DFT results

HgBa2CoO4 in P4/mmm, no. 123
functional: MACE-MPA-0 (machine-learned potential)
volume: 18.8 Å³/atom

LaIrGe in I4_1md, no. 109
functional: DFT-r2SCAN
volume: 22.7 Å³/atom

Ca2PbZrO6 in Fm-3m
functional: DFT-PBEsol
volume: 14.2 Å³/atom

Sn3Ge3Si4 in Imm2, +1.5% biaxial strain in the (001) plane
functional: MACE-MPA-0 (machine-learned potential)
volume: 25.5 Å³/atom

TiWO5 in Pmn21, -2.4% biaxial strain in the (001) plane
functional: DFT-r2SCAN
volume: 12.8 Å³/atom

monoclinic ZrO2
functional: rigid-ion Morse (force field)
volume: 11.8 Å³/atom
experiment: volume 11.73 Å³/atom (298 K, diffraction)

CrTaN2 in P4/mmm, no. 123, ISPIN = 1
functional: DFT-PBE
volume: 9.7 Å³/atom

Ge2STe in Cm, no. 8
functional: DFT-PBEsol
volume: 22.8 Å³/atom

Ta2W3Ge2Si8 in Fmm2, no. 42
functional: DFT-r2SCAN
volume: 14.1 Å³/atom

Li13Sn5 in P-3m1, no. 164
functional: WC
volume: 17.8 Å³/atom
experiment: volume 18.20 Å³/atom (diffraction)

Sn2SiGeO8 in Immm, no. 71, biaxially strained by -2.25% in the (001) plane
functional: rigid-ion Morse (force field)
volume: 10.0 Å³/atom

HfS in P6_3mc, no. 186
functional: revPBE
volume: 21.3 Å³/atom

InSc4AlSb6 in Cm, no. 8
functional: PET-OMAD-S (machine-learned potential)
volume: 33.7 Å³/atom

ScSbSe2Te in R3m, no. 160
functional: r2SCAN+D3(BJ)
volume: 26.9 Å³/atom

Al3PAs2 in P3m1, +1.5% biaxial strain in the (11-20) plane
functional: DFT-PBE
volume: 23.1 Å³/atom

quartz (SiO2) in P3_121, no. 152
functional: DFT-PBEsol
volume: 12.9 Å³/atom
experiment: volume 12.57 Å³/atom (diffraction)